First-principles data

Rb2SrS4 (I-42d) | DFT (r2SCAN) | E_f -1.34 eV per atom
BaBe2(BO3)2 (Fddd) | DFT (r2SCAN) | V/N 10.9 Å^3/atom; vs experiment: volume 10.89 Å³/atom (diffraction)